Relaxed structures from a DFT study of Si on O's site in NbO2 (I41/a)

They can include metastable forms and reference structures, such as a clean host or a free molecule. Learned potentials proposed many of the starting structures, and made any amorphous part.

A periodic cell (Nb32O63Si, charge +2), relaxed in r2SCAN with forces of up to 0.21 eV/Å left:
96
Lattice="-6.8629 -6.8629 -2.9952 -6.8629 6.8629 -2.9952 0 0 -11.981" pbc="T T T"
O -11.975 0.108 -16.494
Nb -12.076 1.631 -15.154
Nb -8.672 -2.035 -15.059
O -10.604 -1.938 -14.972
O -6.667 -1.73 -14.86
O -6.749 5.064 -14.914
O -10.057 1.572 -14.794
Nb -8.525 -4.97 -13.67
Nb -8.383 1.869 -13.692
Nb -5.138 4.963 -13.672
Nb -5.054 -1.586 -13.605
O -8.84 -0.288 -13.469
O -5.105 0.405 -13.519
O -8.589 3.767 -13.466
O -5.053 -3.608 -13.375
O -8.616 -2.99 -13.264
O -5.286 3.008 -13.258
Si -10.448 0.1 -13.051
Nb -1.879 -1.679 -12.149
O -10.067 1.484 -12.11
O -7.218 1.592 -12.052
O -6.488 -1.609 -12.005
O -10.501 -1.313 -11.991
O -3.275 1.707 -11.979
O -7.173 -5.239 -11.94
O -3.808 -1.649 -11.865
O -6.538 5.311 -11.877
Nb -5.222 1.518 -11.784
Nb -8.357 -1.713 -11.71
O -8.615 3.771 -10.801
O -5.195 -3.814 -10.647
Nb -12.136 -1.485 -10.635
O -1.672 -0.172 -10.601
O -8.648 -3.223 -10.502
O -8.589 -0.2 -10.458
O -12.13 0.479 -10.452
O -5.134 3.074 -10.506
O -5.168 0.187 -10.375
Nb -5.234 5.025 -10.407
Nb -8.601 1.845 -10.332
Nb -5.165 -1.869 -10.241
Nb -1.657 -1.516 -9.183
O -7.081 -5.14 -9.077
O -3.051 1.689 -9.074
O -6.994 1.758 -9.117
O -6.791 -1.759 -9.042
O -10.747 -1.651 -9.042
Nb -8.809 -1.704 -8.962
O -10.182 1.658 -9.035
Nb -8.755 4.78 -9.049
O -6.784 5.053 -8.999
Nb -5.211 -4.727 -8.895
O -3.59 -1.662 -8.937
Nb -5.006 1.709 -8.853
Nb -8.562 1.862 -7.75
Nb -5.201 -1.843 -7.666
O -8.576 -3.225 -7.554
O -8.542 -0.174 -7.598
O -1.759 -0.39 -7.457
O -5.169 0.164 -7.524
O -5.097 3.296 -7.517
O -12.026 0.224 -7.353
Nb -1.788 1.561 -7.394
O -8.6 3.79 -7.32
O -5.207 -3.777 -7.176
Nb -8.481 -1.683 -6.285
Nb -5.268 1.72 -6.229
O -9.91 1.66 -6.136
O -7.225 -5.19 -6.018
O -3.828 -1.761 -5.967
O -10.419 -1.708 -5.957
O -6.539 -1.645 -5.967
O -7.229 1.677 -6.015
O -6.568 5.203 -5.999
O -3.259 1.651 -5.924
Nb -11.843 1.707 -5.777
Nb -8.515 5.17 -5.777
Nb -5.284 -5.199 -5.687
O -8.486 -3.061 -4.753
O -5.172 3.09 -4.7
O -1.723 -0.419 -4.591
Nb -1.718 1.493 -4.602
O -5.161 0.411 -4.457
Nb -8.641 1.53 -4.488
O -8.685 3.583 -4.483
O -5.147 -3.707 -4.431
Nb -5.202 -1.522 -4.382
O -8.591 -0.416 -4.43
Nb -8.551 -4.986 -4.281
Nb -5.183 5.033 -4.291
O -3.637 -1.641 -3.137
O -7.025 1.732 -3.116
O -6.947 -5.091 -3.049
O -3.083 1.783 -3.016
Nb -4.985 2.049 -3.003
O -1.738 -0.13 -1.485

A periodic cell (Nb32O63Si, charge +2, atomic moments summing to 1.8 μB), relaxed in r2SCAN with forces of up to 0.25 eV/Å left:
96
Lattice="-6.8629 -6.8629 -2.9952 -6.8629 6.8629 -2.9952 0 0 -11.981" pbc="T T T"
O -11.968 0.114 -16.491
Nb -12.054 1.642 -15.163
Nb -8.685 -2.046 -15.033
O -10.608 -1.903 -14.979
O -6.671 -1.71 -14.872
O -6.754 5.074 -14.919
O -10.047 1.57 -14.806
Nb -8.517 -4.972 -13.672
Nb -8.388 1.872 -13.686
Nb -5.151 4.968 -13.68
Nb -5.057 -1.555 -13.6
O -5.112 0.413 -13.508
O -8.6 3.761 -13.477
O -5.065 -3.596 -13.396
O -8.829 -0.296 -13.444
O -5.275 3.013 -13.268
O -8.609 -2.997 -13.246
Si -10.43 0.058 -12.989
Nb -1.885 -1.682 -12.162
O -10.071 1.474 -12.1
O -6.483 -1.629 -12.01
O -10.465 -1.354 -11.96
O -7.215 1.61 -12.048
O -3.274 1.72 -11.985
O -7.159 -5.239 -11.938
O -3.812 -1.662 -11.875
O -6.572 5.252 -11.934
Nb -5.213 1.572 -11.754
Nb -8.344 -1.726 -11.678
O -8.635 3.77 -10.803
O -5.154 -3.815 -10.645
Nb -12.133 -1.486 -10.639
O -1.689 -0.176 -10.614
O -8.647 -3.235 -10.478
O -12.102 0.483 -10.458
O -5.12 3.106 -10.483
O -8.584 -0.202 -10.45
O -5.174 0.183 -10.392
Nb -5.26 5.101 -10.417
Nb -8.602 1.844 -10.334
Nb -5.165 -1.871 -10.243
Nb -1.66 -1.51 -9.193
O -7.07 -5.164 -9.08
O -6.802 -1.758 -9.063
O -3.043 1.67 -9.071
O -6.994 1.759 -9.12
Nb -8.763 4.779 -9.054
O -10.745 -1.658 -9.047
O -10.18 1.667 -9.033
O -6.786 5.057 -8.996
Nb -5.211 -4.724 -8.887
Nb -8.811 -1.707 -8.934
O -3.612 -1.661 -8.927
Nb -5.002 1.701 -8.875
Nb -8.557 1.862 -7.752
Nb -5.215 -1.843 -7.67
O -8.545 -0.168 -7.586
O -8.571 -3.233 -7.542
O -1.756 -0.397 -7.455
O -5.192 0.166 -7.523
O -5.109 3.287 -7.538
O -12.019 0.221 -7.361
Nb -1.776 1.553 -7.401
O -8.599 3.79 -7.326
O -5.212 -3.772 -7.174
Nb -8.488 -1.682 -6.273
Nb -5.258 1.72 -6.241
O -9.904 1.663 -6.135
O -7.221 -5.193 -6.02
O -3.829 -1.76 -5.972
O -10.423 -1.704 -5.956
O -6.542 -1.652 -5.961
O -7.222 1.68 -6.017
O -6.574 5.213 -6.003
O -3.256 1.651 -5.931
Nb -11.836 1.712 -5.778
Nb -8.518 5.167 -5.782
Nb -5.281 -5.203 -5.685
O -8.498 -3.06 -4.739
O -5.181 3.087 -4.708
O -1.73 -0.416 -4.595
Nb -1.718 1.492 -4.604
O -5.162 0.409 -4.46
Nb -8.634 1.521 -4.491
O -8.678 3.578 -4.487
O -5.148 -3.704 -4.43
Nb -5.208 -1.518 -4.384
O -8.59 -0.419 -4.425
Nb -8.547 -4.988 -4.282
Nb -5.185 5.029 -4.297
O -6.943 -5.103 -3.05
O -3.642 -1.637 -3.14
O -7.026 1.727 -3.111
O -3.087 1.779 -3.018
Nb -4.986 2.052 -3.007
O -1.747 -0.129 -1.493

A periodic cell (Nb32O63Si, charge +4), relaxed in r2SCAN with forces of up to 0.12 eV/Å left:
96
Lattice="-6.8629 -6.8629 -2.9952 -6.8629 6.8629 -2.9952 0 0 -11.981" pbc="T T T"
Nb -12.052 -1.457 -16.663
O -12.124 0.484 -16.229
O -7.123 -5.2 -15.001
Nb -8.777 4.854 -14.983
O -10.236 1.501 -14.878
Nb -8.424 -1.732 -14.844
O -10.693 -1.344 -14.813
Si -10.615 0.119 -13.949
O -5.221 -3.694 -13.698
Nb -8.484 2.024 -13.665
O -5.208 0.228 -13.552
O -8.597 -3.273 -13.473
Nb -5.466 -1.668 -13.494
O -8.97 -0.1 -13.516
O -5.066 3.384 -13.437
O -8.474 3.907 -13.262
Nb -8.481 -1.701 -12.214
Nb -5.254 1.784 -12.215
O -10.646 -1.773 -12.059
O -3.861 -1.817 -12.059
O -9.915 1.741 -12.111
O -7.278 -5.095 -11.951
Nb -5.443 -4.694 -12.044
O -7.195 1.694 -11.997
O -6.476 5.284 -11.999
Nb -11.894 1.689 -11.887
O -3.256 1.729 -11.892
O -6.519 -1.846 -11.806
Nb -8.442 5.197 -11.661
O -8.715 -3.035 -10.693
O -5.147 0.368 -10.684
Nb -1.773 1.514 -10.622
O -5.104 -3.678 -10.46
O -8.646 -0.424 -10.516
O -1.747 -0.4 -10.494
O -11.916 0.13 -10.525
O -8.588 3.557 -10.467
Nb -8.64 1.543 -10.375
O -5.237 3.014 -10.444
Nb -8.65 -4.986 -10.282
Nb -5.438 4.844 -10.343
Nb -5.105 -1.555 -10.244
O -6.956 -5.232 -9.206
Nb -8.512 5.135 -9.064
Nb -8.619 -2.045 -8.952
O -6.706 -1.779 -9.01
O -3.535 -1.69 -8.98
O -7.092 1.609 -9.008
O -3.165 1.616 -9.004
O -10.613 -1.814 -8.895
Nb -5.075 1.344 -8.92
O -10.111 1.671 -8.908
O -6.565 5.121 -8.677
Nb -8.495 -5.004 -7.692
Nb -5.128 -1.57 -7.67
O -12.044 0.367 -7.698
O -5.113 -3.594 -7.565
Nb -8.588 1.55 -7.598
O -8.551 -0.402 -7.458
O -5.16 2.984 -7.508
O -8.644 3.663 -7.465
Nb -4.99 4.948 -7.451
O -1.748 -0.143 -7.386
Nb -12.036 -1.556 -7.266
O -8.535 -3.052 -7.228
O -5.148 0.372 -7.196
Nb -5.252 -5.142 -6.274
Nb -8.475 5.194 -6.229
O -7.201 -5.143 -5.954
O -6.499 -1.701 -5.979
O -3.701 -1.725 -6.038
O -10.444 -1.603 -5.989
Nb -11.925 1.481 -6.043
O -7.241 1.742 -5.973
O -6.55 5.148 -5.994
O -10.008 1.623 -5.919
O -3.299 1.836 -5.941
Nb -8.459 -1.667 -5.71
Nb -5.291 1.766 -5.698
O -8.64 3.828 -4.729
Nb -4.948 -1.888 -4.564
O -5.108 -3.82 -4.521
O -1.75 -0.194 -4.543
O -8.67 -3.18 -4.405
O -8.586 -0.21 -4.371
O -5.137 0.303 -4.439
O -5.174 3.262 -4.418
Nb -8.592 1.874 -4.291
O -6.504 -1.767 -3.261
O -6.974 1.788 -3.065
O -3.021 1.754 -3.106
O -3.795 -1.694 -3.027
O -6.762 5.156 -2.997
Nb -4.954 1.816 -2.862
O -1.818 -0.391 -1.524
Nb -1.772 1.569 -1.437

A periodic cell (Nb32O63Si, charge +1, atomic moments summing to 0.8 μB), relaxed in r2SCAN with forces of up to 0.14 eV/Å left:
96
Lattice="-6.8629 -6.8629 -2.9952 -6.8629 6.8629 -2.9952 0 0 -11.981" pbc="T T T"
O -11.967 0.117 -16.496
Nb -12.073 1.646 -15.162
Nb -8.68 -2.055 -15.034
O -10.605 -1.899 -14.979
O -6.671 -1.709 -14.872
O -6.751 5.066 -14.915
O -10.054 1.574 -14.825
Nb -8.523 -4.968 -13.674
Nb -8.399 1.872 -13.695
Nb -5.146 4.966 -13.683
Nb -5.061 -1.555 -13.603
O -8.829 -0.298 -13.453
O -5.11 0.409 -13.506
O -8.616 3.762 -13.476
O -5.068 -3.6 -13.393
O -5.257 3.013 -13.265
O -8.6 -2.996 -13.245
Si -10.426 0.048 -12.972
Nb -1.879 -1.682 -12.165
O -10.044 1.469 -12.107
O -7.214 1.614 -12.054
O -6.478 -1.631 -12.01
O -3.276 1.714 -11.986
O -6.569 5.245 -11.951
O -7.167 -5.251 -11.938
O -3.802 -1.659 -11.883
O -10.445 -1.359 -11.948
Nb -8.333 -1.725 -11.67
Nb -5.224 1.575 -11.745
O -8.635 3.775 -10.804
O -5.151 -3.822 -10.647
Nb -12.121 -1.494 -10.642
O -1.683 -0.172 -10.628
O -8.639 -3.226 -10.476
O -5.129 3.106 -10.488
O -8.578 -0.202 -10.439
O -5.173 0.179 -10.39
O -12.11 0.472 -10.441
Nb -5.254 5.118 -10.413
Nb -5.157 -1.88 -10.25
Nb -8.593 1.851 -10.326
Nb -1.646 -1.5 -9.199
O -7.066 -5.12 -9.085
O -6.785 -1.754 -9.063
O -3.047 1.672 -9.077
O -6.991 1.758 -9.115
O -10.735 -1.653 -9.037
O -10.182 1.658 -9.03
Nb -8.755 4.771 -9.049
O -6.776 5.043 -8.981
Nb -5.205 -4.735 -8.877
Nb -8.799 -1.7 -8.937
O -3.602 -1.651 -8.934
Nb -5.001 1.702 -8.876
Nb -5.205 -1.849 -7.67
Nb -8.559 1.865 -7.75
O -8.532 -0.169 -7.581
O -8.563 -3.219 -7.541
O -1.728 -0.431 -7.456
O -5.185 0.163 -7.529
O -5.1 3.284 -7.533
O -12.024 0.219 -7.352
Nb -1.772 1.55 -7.386
O -8.611 3.787 -7.314
O -5.204 -3.774 -7.164
Nb -8.475 -1.68 -6.271
Nb -5.264 1.717 -6.246
O -9.908 1.662 -6.118
O -7.219 -5.196 -6.022
O -3.82 -1.762 -5.97
O -10.418 -1.702 -5.962
O -6.536 -1.651 -5.962
O -7.219 1.684 -6.013
O -6.561 5.203 -6.002
O -3.267 1.634 -5.938
Nb -11.84 1.714 -5.783
Nb -8.502 5.171 -5.789
Nb -5.287 -5.207 -5.68
O -8.495 -3.06 -4.741
O -5.161 3.084 -4.712
O -1.719 -0.425 -4.576
Nb -1.715 1.501 -4.63
O -5.165 0.405 -4.461
Nb -8.618 1.526 -4.477
O -8.674 3.586 -4.494
O -5.145 -3.701 -4.428
Nb -5.199 -1.526 -4.382
O -8.583 -0.42 -4.429
Nb -8.551 -4.986 -4.289
Nb -5.179 5.023 -4.291
O -6.948 -5.096 -3.058
O -3.638 -1.634 -3.126
O -7.018 1.74 -3.114
O -3.083 1.778 -3.028
Nb -4.986 2.053 -3.003
O -1.743 -0.128 -1.494

A periodic cell (Nb32O63Si, charge +3, atomic moments summing to 0.9 μB), relaxed in r2SCAN with forces of up to 0.13 eV/Å left:
96
Lattice="-6.8629 -6.8629 -2.9952 -6.8629 6.8629 -2.9952 0 0 -11.981" pbc="T T T"
O -11.965 0.113 -16.488
Nb -12.076 1.637 -15.155
Nb -8.678 -2.045 -15.053
O -10.606 -1.923 -14.97
O -6.664 -1.722 -14.87
O -6.749 5.069 -14.903
O -10.052 1.576 -14.805
Nb -8.52 -4.972 -13.669
Nb -8.387 1.884 -13.689
Nb -5.142 4.965 -13.668
Nb -5.058 -1.592 -13.604
O -8.843 -0.286 -13.468
O -5.1 0.4 -13.525
O -8.61 3.775 -13.465
O -5.064 -3.607 -13.381
O -8.615 -2.993 -13.259
O -5.278 3.013 -13.257
Si -10.441 0.087 -13.031
Nb -1.878 -1.678 -12.161
O -10.077 1.485 -12.108
O -7.215 1.578 -12.07
O -6.49 -1.612 -12.006
O -10.502 -1.321 -11.992
O -3.273 1.702 -11.983
O -7.17 -5.236 -11.933
O -3.805 -1.646 -11.877
O -6.543 5.309 -11.879
Nb -5.215 1.507 -11.802
Nb -8.348 -1.712 -11.705
O -8.602 3.767 -10.804
O -5.168 -3.809 -10.645
Nb -12.138 -1.486 -10.619
O -1.675 -0.177 -10.602
O -8.65 -3.224 -10.501
O -8.592 -0.202 -10.459
O -12.116 0.477 -10.476
O -5.136 3.063 -10.511
O -5.173 0.196 -10.376
Nb -5.249 5.009 -10.4
Nb -5.158 -1.86 -10.251
Nb -8.595 1.839 -10.338
Nb -1.656 -1.503 -9.176
O -7.077 -5.158 -9.086
O -6.784 -1.763 -9.051
O -3.053 1.68 -9.074
O -6.999 1.763 -9.112
O -10.745 -1.653 -9.037
Nb -8.803 -1.707 -8.962
O -10.179 1.661 -9.044
Nb -8.76 4.78 -9.05
O -6.785 5.064 -8.987
Nb -5.215 -4.712 -8.893
O -3.588 -1.659 -8.927
Nb -5.007 1.71 -8.845
Nb -5.206 -1.835 -7.663
Nb -8.561 1.855 -7.746
O -8.567 -3.222 -7.552
O -8.545 -0.178 -7.594
O -1.767 -0.388 -7.453
O -5.171 0.167 -7.523
O -5.106 3.299 -7.519
O -12.025 0.229 -7.356
Nb -1.789 1.573 -7.396
O -8.592 3.783 -7.329
O -5.225 -3.773 -7.176
Nb -8.485 -1.686 -6.279
Nb -5.268 1.724 -6.23
O -9.907 1.66 -6.123
O -7.218 -5.195 -6.02
O -3.824 -1.763 -5.972
O -10.425 -1.703 -5.956
O -6.543 -1.651 -5.963
O -7.223 1.676 -6.016
O -6.57 5.212 -5.999
O -3.259 1.659 -5.92
Nb -11.842 1.706 -5.772
Nb -8.52 5.164 -5.783
Nb -5.281 -5.2 -5.684
O -8.499 -3.064 -4.748
O -5.179 3.095 -4.699
O -1.731 -0.415 -4.593
Nb -1.713 1.494 -4.601
Nb -8.627 1.527 -4.488
O -8.674 3.582 -4.485
O -5.146 -3.717 -4.432
Nb -5.208 -1.516 -4.39
O -8.586 -0.418 -4.425
O -5.162 0.409 -4.447
Nb -8.546 -4.991 -4.287
Nb -5.187 5.036 -4.287
O -3.645 -1.65 -3.14
O -7.025 1.734 -3.103
O -6.948 -5.094 -3.049
O -3.085 1.78 -3.016
Nb -4.985 2.057 -3.005
O -1.743 -0.133 -1.495

A periodic cell (Nb32O63Si, charge +6), relaxed in r2SCAN with forces of up to 0.19 eV/Å left:
96
Lattice="-6.8629 -6.8629 -2.9952 -6.8629 6.8629 -2.9952 0 0 -11.981" pbc="T T T"
O -11.946 0.065 -16.401
Nb -8.696 -2.007 -15.071
Nb -11.991 1.602 -15.079
O -6.935 -5.085 -14.961
O -7.041 1.698 -15.048
O -10.635 -1.882 -14.916
O -6.693 -1.753 -14.863
O -6.713 5.081 -14.873
O -9.982 1.653 -14.764
Nb -8.347 1.967 -13.651
Nb -8.516 -4.961 -13.638
Nb -5.064 -1.741 -13.617
O -5.11 0.302 -13.553
Nb -5.158 4.947 -13.61
O -8.85 -0.235 -13.473
O -5.186 2.973 -13.42
O -8.581 3.846 -13.435
O -5.065 -3.652 -13.331
O -8.65 -2.991 -13.28
Si -10.444 0.158 -13.043
Nb -1.884 -1.669 -12.155
O -10.084 1.55 -12.108
O -6.465 -1.556 -12.006
O -10.557 -1.278 -12.039
Nb -5.171 1.464 -12.007
O -7.193 1.661 -12.036
O -7.132 -5.271 -11.931
O -3.809 -1.625 -11.866
O -3.237 1.699 -11.943
O -6.514 5.186 -11.877
Nb -8.336 -1.648 -11.786
O -8.63 3.818 -10.764
O -5.212 -3.723 -10.64
Nb -12.098 -1.59 -10.589
O -1.65 -0.203 -10.578
O -12.102 0.442 -10.585
O -8.603 -3.199 -10.544
O -8.626 -0.136 -10.512
O -5.096 2.971 -10.471
O -5.17 0.335 -10.41
Nb -5.23 4.846 -10.376
Nb -5.188 -1.775 -10.251
Nb -8.597 1.882 -10.344
Nb -8.782 -1.669 -9.14
Nb -1.638 -1.427 -9.087
O -10.165 1.657 -9.052
O -6.996 1.762 -9.109
O -7.112 -5.093 -9.012
O -10.751 -1.639 -8.977
O -3.599 -1.587 -8.963
O -3.075 1.647 -9.038
Nb -8.754 4.83 -9.013
O -6.726 5.177 -9.019
Nb -5.234 -4.645 -8.911
O -6.798 -1.677 -8.895
Nb -12.15 1.552 -8.883
Nb -5.037 1.654 -8.761
Nb -5.187 -1.793 -7.654
Nb -8.557 1.859 -7.738
O -8.678 -3.172 -7.586
O -8.621 -0.205 -7.579
O -5.107 3.22 -7.565
Nb -1.712 1.638 -7.451
O -1.717 -0.369 -7.409
O -5.178 0.235 -7.446
O -12.054 0.309 -7.369
O -8.517 3.802 -7.327
O -5.201 -3.734 -7.173
Nb -8.503 -1.691 -6.311
O -3.256 1.699 -6.215
O -7.252 -5.179 -6.081
O -9.911 1.686 -6.149
O -7.219 1.668 -6.05
O -3.803 -1.791 -5.976
O -10.517 -1.744 -5.973
O -6.584 -1.716 -5.975
O -6.562 5.257 -6.022
Nb -5.219 1.689 -5.853
Nb -8.533 5.187 -5.777
Nb -11.841 1.653 -5.713
O -8.562 -3.046 -4.759
O -1.799 -0.361 -4.606
Nb -1.835 1.542 -4.555
O -5.154 -3.853 -4.462
O -8.636 -0.413 -4.462
O -5.197 0.144 -4.5
Nb -8.641 1.55 -4.533
O -5.21 3.233 -4.548
O -8.647 3.587 -4.459
Nb -5.224 -1.874 -4.385
Nb -8.516 -4.977 -4.267
Nb -5.226 5.178 -4.317
Nb -4.964 1.697 -3.217
O -3.647 -1.69 -3.142
O -3.05 1.73 -2.89
O -1.694 -0.122 -1.466

A periodic cell (Nb32O63Si, charge +5, atomic moments summing to 0.9 μB), relaxed in r2SCAN with forces of up to 0.25 eV/Å left:
96
Lattice="-6.8629 -6.8629 -2.9952 -6.8629 6.8629 -2.9952 0 0 -11.981" pbc="T T T"
Nb -12.041 -1.46 -16.673
O -12.118 0.482 -16.234
O -7.113 -5.199 -15
Nb -8.776 4.852 -14.988
O -10.231 1.493 -14.876
Nb -8.431 -1.738 -14.836
O -10.693 -1.35 -14.812
Si -10.614 0.113 -13.941
O -5.21 -3.693 -13.702
Nb -8.474 2.009 -13.673
O -8.598 -3.278 -13.462
Nb -5.461 -1.664 -13.499
O -8.965 -0.11 -13.505
O -5.202 0.23 -13.549
O -5.057 3.379 -13.44
O -8.48 3.893 -13.267
Nb -8.482 -1.712 -12.203
Nb -5.248 1.781 -12.216
Nb -5.433 -4.698 -12.05
O -10.65 -1.785 -12.051
O -3.86 -1.833 -12.061
O -9.916 1.74 -12.118
O -7.273 -5.09 -11.953
O -7.195 1.699 -11.993
O -6.467 5.272 -12.017
Nb -11.885 1.684 -11.893
O -3.251 1.726 -11.899
O -6.513 -1.846 -11.809
Nb -8.435 5.191 -11.673
O -5.133 0.369 -10.685
O -8.685 -3.031 -10.635
Nb -1.768 1.504 -10.631
O -5.12 -3.685 -10.453
O -8.657 -0.416 -10.508
O -1.745 -0.409 -10.492
O -11.931 0.138 -10.535
O -8.593 3.56 -10.464
Nb -8.634 1.563 -10.375
O -5.235 3.011 -10.443
Nb -5.446 4.843 -10.354
Nb -8.652 -5 -10.305
Nb -5.095 -1.554 -10.245
O -6.988 -5.233 -9.178
Nb -8.508 5.149 -9.067
O -6.697 -1.755 -9.019
O -3.531 -1.698 -8.98
O -7.081 1.607 -9.009
O -3.153 1.645 -9
Nb -8.617 -1.936 -8.939
O -10.622 -1.795 -8.906
Nb -5.066 1.343 -8.924
O -10.111 1.668 -8.905
O -6.559 5.126 -8.683
Nb -8.497 -5.03 -7.659
Nb -5.12 -1.569 -7.668
O -12.05 0.367 -7.701
O -5.116 -3.597 -7.568
Nb -8.586 1.581 -7.604
O -8.549 -0.39 -7.469
O -5.158 2.982 -7.503
O -8.631 3.665 -7.473
O -1.745 -0.133 -7.421
Nb -4.992 4.947 -7.446
O -8.529 -3.046 -7.283
Nb -12.033 -1.554 -7.26
O -5.112 0.377 -7.199
Nb -5.241 -5.141 -6.275
Nb -8.481 5.187 -6.209
O -7.198 -5.137 -5.962
O -6.499 -1.7 -5.992
O -3.69 -1.725 -6.034
O -10.435 -1.614 -6.004
Nb -11.918 1.478 -6.045
O -7.236 1.734 -5.973
O -6.55 5.141 -5.994
O -9.997 1.623 -5.932
O -3.264 1.826 -5.938
Nb -8.461 -1.686 -5.711
Nb -5.298 1.761 -5.703
O -8.641 3.812 -4.728
Nb -4.955 -1.888 -4.568
O -5.106 -3.82 -4.525
O -1.753 -0.186 -4.523
O -5.126 0.306 -4.451
O -8.661 -3.188 -4.41
O -8.581 -0.226 -4.387
O -5.148 3.259 -4.433
Nb -8.593 1.859 -4.292
O -6.509 -1.767 -3.262
O -6.963 1.785 -3.083
O -3.018 1.763 -3.096
O -3.793 -1.696 -3.035
O -6.759 5.144 -2.996
Nb -4.955 1.813 -2.866
O -1.812 -0.396 -1.522
Nb -1.764 1.561 -1.428

A periodic cell (Nb32O63Si), relaxed in r2SCAN with forces of up to 0.17 eV/Å left:
96
Lattice="-6.8629 -6.8629 -2.9952 -6.8629 6.8629 -2.9952 0 0 -11.981" pbc="T T T"
O -12.076 0.179 -16.42
O -7.047 -5.11 -15.019
O -10.658 -1.651 -15.013
O -10.13 1.674 -14.954
Nb -8.735 -1.655 -14.892
O -7.041 1.675 -14.932
O -6.701 5.099 -14.885
Nb -8.576 1.915 -13.672
Nb -5.121 -1.601 -13.648
Nb -5.15 4.981 -13.622
O -8.643 -3.212 -13.496
O -8.606 -0.127 -13.482
O -5.127 3.046 -13.472
O -5.149 -3.611 -13.404
O -5.146 0.314 -13.412
O -12.105 0.367 -13.444
O -8.577 3.811 -13.422
Nb -11.994 -1.612 -13.316
Nb -8.504 -1.676 -12.22
Nb -1.824 -1.719 -12.162
Nb -5.312 -5.143 -12.111
O -7.246 -5.021 -11.971
O -3.76 -1.844 -11.972
O -6.539 -1.706 -12.018
O -7.205 1.723 -12.05
O -3.258 1.702 -12.035
O -6.506 5.163 -11.951
O -10.464 -1.547 -11.891
O -9.872 1.687 -11.904
Nb -11.736 1.595 -11.846
Nb -5.292 1.698 -11.819
Nb -8.492 5.221 -11.792
O -8.709 -3.013 -10.615
Nb -1.725 1.61 -10.633
O -5.07 3.289 -10.6
O -8.508 3.613 -10.553
Nb -5.233 -1.82 -10.476
O -8.37 -0.335 -10.463
O -1.686 -0.303 -10.514
O -5.027 -3.873 -10.407
O -12.079 0.154 -10.393
O -5.238 0.189 -10.39
Nb -8.62 -4.951 -10.326
Nb -8.461 1.647 -10.303
O -3.62 -1.624 -9.234
Nb -5.035 1.792 -9.152
O -10.103 1.768 -9.088
O -3.096 1.716 -8.966
O -6.673 5.117 -8.995
O -7.026 -4.637 -8.901
O -10.694 -1.832 -8.913
Nb -8.755 -1.675 -8.919
O -7.012 1.774 -8.826
Si -6.548 -2.925 -8.621
O -5.296 -3.55 -7.557
Nb -8.611 1.907 -7.627
Nb -5.15 4.99 -7.645
Nb -4.596 -1.44 -7.53
O -8.595 -0.159 -7.537
O -1.522 -0.032 -7.52
O -12.043 0.359 -7.511
O -5.112 0.363 -7.521
O -8.548 3.817 -7.471
O -5.138 3.075 -7.435
O -8.927 -3.295 -7.324
Nb -12.025 -1.602 -7.318
Nb -8.339 -1.707 -6.245
Nb -1.831 -1.656 -6.181
Nb -5.309 -5.16 -6.091
O -7.244 -5.099 -6.07
O -3.321 1.687 -6.096
O -6.409 -1.706 -6.017
O -10.494 -1.623 -5.982
O -9.972 1.71 -6.023
O -7.245 1.688 -6.037
O -6.504 5.155 -6.024
O -3.753 -1.979 -5.806
Nb -11.9 1.708 -5.793
Nb -5.314 1.704 -5.805
Nb -8.429 5.187 -5.848
O -8.574 -3.038 -4.578
O -8.543 -0.336 -4.597
O -5.145 0.121 -4.57
Nb -1.828 1.657 -4.641
O -8.554 3.601 -4.6
O -5.181 -3.843 -4.494
O -1.723 -0.306 -4.506
O -5.236 3.228 -4.471
Nb -8.591 -4.97 -4.333
Nb -5.173 -1.893 -4.298
Nb -8.59 1.601 -4.343
Nb -5.027 1.646 -3.154
O -3.599 -1.713 -3.053
O -6.713 -1.751 -2.983
O -3.122 1.61 -2.919
O -1.662 -0.148 -1.52
